When Sr3Co2O5Br2 (Imm2) is calculated with r²SCAN+U+rVV10, the shear modulus is 36 GPa and the Young's modulus is 88 GPa.
When Ge2Mo3 (P4/mbm) is calculated with r²SCAN, the density is 9.44 g/cm³, the energy above competing phases is 253 meV/atom, the cohesive energy is 4.83 eV/atom and the states at Fermi level is 0.79 per eV per atom.
When FeY (Cmcm) is calculated with r²SCAN, the energy of formation is 0.12 eV per atom.
When MoO6Tl2 (Pbca) is calculated with r²SCAN, the volume is 13.3 Å³ per atom.
We ran r²SCAN on O5ScYZr (P1) and found that its density is 5.03 g/cm³ and its energy above competing phases is 22 meV/atom.
When vanadium pentoxide (Pnma) is calculated with r²SCAN+rVV10, the volume is 12.4 Å³ per atom. In the lab, V2O5 (Pmmn) shows a volume of 12.80 Å³/atom (292 K, diffraction).
We ran r²SCAN on Zr3O (P63/mcm) and found that its density is 6.56 g/cm³, its energy above competing phases is 79 meV/atom, its cohesive energy is 6.42 eV/atom and its states at Fermi level is 0.56 per eV per atom.
We ran a learned potential, on a structure that the potential relaxed and DFT didn't on Al5Mg3Mn (P-3m1) and found that its volume by a learned potential, on a structure that it relaxed and DFT didn't is 17.51 Å³ per atom, its formation energy by a learned potential, on a structure that it relaxed and DFT didn't is -0.068 eV per atom and its energy above rivals by a learned potential, on a structure that it relaxed and DFT didn't is 49 meV per atom.
When Hg4Po3Te (Pm) is calculated with r²SCAN+rVV10, the volume is 33.4 Å³ per atom.
We ran the learned potential PET-OMATPES, at its own relaxed structure and not DFT's on KBeVS3 (P63/mmc) and found that its volume in a learned potential, at its own relaxed structure is 20.56 Å³ per atom, its formation energy in a learned potential, at its own relaxed structures is -1.126 eV per atom and its energy above rivals in a learned potential, at its own relaxed structures is 197 meV per atom.
When AgRuO(PO4) (Pnma) is calculated with r²SCAN+rVV10, the theoretical band gap is 0.43 eV.
When PtS2Zn (P-42c) is calculated with the learned potential PET-MAD, at its own relaxed structure and not DFT's, the volume in a learned potential, at its own relaxed structure is 17.58 Å³ per atom, the formation energy in a learned potential, at its own relaxed structures is -0.592 eV per atom and the energy above rivals in a learned potential, at its own relaxed structures is 176 meV per atom.
When the (001) face of Ba2Li2Mn6OP4Se2 (I4/mmm) is calculated with r²SCAN, the surface energy is 0.82 J/m².
We ran r²SCAN+rVV10 on Ag2CdGeTe4 (P-42m) and found that its density is 5.97 g/cm³, its energy above competing phases is 33 meV/atom, its cohesive energy is 2.86 eV/atom and its states at Fermi level is 0.13 per eV per atom.
We ran r²SCAN on the (110) face of AlMn8Nb3Sn3Ta (Pm-3m) and found that its surface energy is 1.54 J/m².
When the (011) surface of CeCuSe2 (P21/c) is calculated with r²SCAN, the surface energy is 0.45 J/m².